Calculated properties

LuBN₂ (R3̄c, No. 167) was studied in r2SCAN+rVV10, where its E_form equals -1.7 eV per atom.
Na2CuBr4 (C2/m) was studied in r2SCAN meta-GGA, where its theoretical E_gap equals 0.9 eV.
Within r2SCAN meta-GGA, BaCu₂O₄ (Fmmm, No. 69) is found to have a rigidity modulus of 29 GPa and a Young's modulus (Y) of 77 GPa.
hexagonal GaTe (P63/mmc) was studied in r2SCAN+rVV10, where its volume equals 30 Å³/atom. Measurements on GaTe (C2/m) find a volume of 29.94 Å³/atom (diffraction).